DFT results

crystal & symmetry & case & theory & remark & calculated band gap [eV] & experimental value \\
\hline
CO$_{2}$ & No. 152 & at p = 5 GPa & PBE & - & 6.22 & - \\
InAlN$_{2}$ & No. 33 & under uniaxial strain of +1% in the [010] direction & PBE & - & 1.48 & Al0.5In0.5N (alloy, wurtzite, P63mc): optical gap 2.56 eV (film, sputtered on sapphire, degenerate n-type 10^20-10^21 cm-3, Burstein-Moss shifted) \\
CuAu-ordered Ga$_{2}$SbAs & No. 115 & - & PBE0 & - & 1.31 & GaAs0.5Sb0.5 (alloy, F-43m): band gap 0.81 eV \\
MgCdAsCl & No. 156 & - & HSE06 & - & 0.35 & - \\
HfSSe & No. 156 & - & GW (G0W0 from PBE) & - & 1.29 & - \\
HgZn2S3 & P63mc & - & GLLB-SC & - & 1.57 & - \\
Ag$_{2}$FCl & No. 123 & - & LAK & - & 1.02 & - \\
Cd4AlVO8 & P2/m & - & HSE06 & - & 1.47 & - \\
Sn$_{3}$Si$_{5}$ & No. 35 & - & HSE06 & - & 0.34 & - \\
Zn2SSe & P3m1 & +1% biaxial strain in the (0001) plane & LDA & - & 1.62 & - \\
LiHF2 & R-3m & - & GW (G0W0 from PBE) & - & 12.69 & - \\
LaCl & No. 166 & - & rev-vdW-DF2 & - & 0.00 & - \\
VSnS$_{2}$Se$_{2}$ & No. 156 & - & r2SCAN+rVV10 & - & 0.00 & - \\
AsSb$_{3}$Se$_{3}$Te$_{3}$ & No. 8 & - & revTPSS & - & 0.29 & - \\
PbAl2ZrO6 & Imm2 & - & PBEsol & - & 2.29 & - \\
InGaAl2Se6 & #146 & -1% uniaxial deformation along [11-20] & GW (G0W0 from PBEsol) & doubtful: the step to a band edge, which was taken from another method's bands, may not hold here & 0.85 & - \\
Sr$_{3}$AsSb & No. 221 & at p = 2 GPa & BLYP & - & 0.25 & - \\
SnGeO$_{4}$ & No. 31 & ε$_{biax}$ = -2.4% in the (001) plane & HSE06@PBE & - & 2.69 & - \\
Ge5SiN8 & Pm & +2.25% uniaxial strain along [010] & HSE06@PBE & - & 3.50 & - \\
NiBr$_{2}$ & No. 166 & ε$_{biax}$ = +2.4% in the (0001) plane & r2SCAN+rVV10 & - & 1.70 & unstrained NiBr2 (R-3m): band gap 3.5 eV (single crystal, 100 K, photoconductivity) \\
RbTlMg$_{2}$F$_{6}$ & No. 123 & - & PBE0@PBE & - & 6.62 & - \\
CdZnS2 & P3m1 & - & PBEsol & - & 1.28 & - \\
VCrSe2 & C2/m & - & PBEsol & - & 0.00 & - \\
Mg$_{4}$CBr$_{4}$ & No. 139 & at p = 3 GPa & PBE & - & 1.08 & - \\
orthorhombic Cu2GeSe3 & Imm2 & - & MS2 & - & 0.00 & band gap 0.78 eV (direct) \\
cubic CsPbBr3 & Pm-3m & - & HSE06@PBE & - & 2.26 & - \\
Ru$_{3}$Al & No. 71 & - & PBE & - & 0.00 & - \\
CdGeCO & No. 156 & - & r2SCAN & - & 0.00 & - \\
La$_{2}$O$_{3}$ & No. 191 & initial structure: P$\bar{6}$2m & PBEsol & - & 1.38 & La2O3 (P-3m1): band gap 6.0 eV \\
α-Zr & P63/mmc & +3% biaxial strain in the (10-10) plane, other dimensions held & PBE & - & 0.00 & unstrained Zr (hexagonal, P63/mmc): band gap 0 eV (a metal, no gap) \\
Ti$_{2}$O$_{3}$ & No. 166 & at p = 3 GPa & PBE+U & - & 1.72 & Ti2O3 (corundum, R-3c) at ambient pressure: band gap 0.2 eV (298 K) \\
K$_{6}$MgTe$_{4}$ & No. 186 & - & PBE & - & 1.96 & - \\